Computed values

Pt3Cu5 (space group Cmmm), Zn substituting for Cu (site 1 of 3), 1 in 20
functional: HSE
substitution energy: -0.9 eV

HfTiNiSi₂ (space group I-4m2, No. 119)
functional: GGA-PBEsol
bulk modulus: 157 GPa

La₆SbAs₂Br₆ (space group P-31m, No. 162)
functional: rev-vdW-DF2
computed band gap: 0.0 eV

SnGe₁₁ (space group P1, No. 1), Ge-site Sb (site 9 of 11), 1 out of 33
functional: GFN1-xTB (tight binding)
density of states within about 0.4 eV of the Fermi level: 0.172 states/eV per atom

HfPt₃Se₈ (space group P-3m1, No. 164), neutral Se vacancy defect (site 4 of 4), periodic cell with 36 atoms
functional: r2SCAN+D3(BJ)
density of states within about 0.4 eV of the Fermi level: 0.220 states/eV per atom

CdZnS₂ (space group Pmc2₁, No. 26), (110)-oriented surface, 10.2 Å thick film
functional: GGA-PBEsol
surface energy: 0.4 J/m2

Y₂H₂ClI₃ (space group P3m1, No. 156), neutral I antisite on the Cl site, 32-atom supercell, elemental reference states
functional: PET-OMat-S+D3(BJ) (machine-learned potential)
formation energy: 1.1 eV

pyrite-type SiN₂, (110)-oriented surface, 6.3 Å thick film
functional: LDA
remark: doubtful: it includes the strain energy of another functional's geometry
surface energy: 4.9 J/m2

Ba₂MgAu₄Ge₃ (space group C222, No. 21), Ge-site In (5-fold site), 1 out of 9
functional: SG4
density of states within about 0.4 eV of the Fermi level: 0.456 states/eV per atom

MgPtPd₂ (space group P4/mmm, No. 123), Pd-site Li, 1 out of 16
functional: HSE
density of states within about 0.4 eV of the Fermi level: 0.526 states/eV per atom

Zr6ZnSb2 (space group P-62m), (10-10) surface, 6.6 Å film
functional: r²SCAN
surface energy: 1.7 J/m2

Cr (space group Im-3m), (311) surface, 5.5 Å film
functional: r²SCAN
work function: 4.1 eV
lab value: Cr (Im-3m): work function 4.5 eV

VPd₂Au₂ (space group I4/mmm, No. 139), neutral Pd vacancy defect, periodic cell with 25 atoms
functional: r²SCAN
mean outward shift of the defect site's first shell of neighbours: -0.027 Å
largest shift of a host atom: 0.132 Å

ScAlN₂ (space group P3m1, No. 156), Al-site Sn (site 1 of 2), 1 out of 8
functional: B3PW91
remark: doubtful
net spin moment of the cell: 0.500 μB
largest spin moment on one atom: 0.080 μB

GaBAs₂ (space group P3m1, No. 156)
functional: GGA-PBEsol
computed gap between filled and empty levels: 0.039 eV
computed widest gap near the Fermi level: 0.332 eV

MgHf₄N₅ (space group I4/m, No. 87), (100)-oriented surface, 10.6 Å thick film
functional: r²SCAN
surface energy: 2.3 J/m2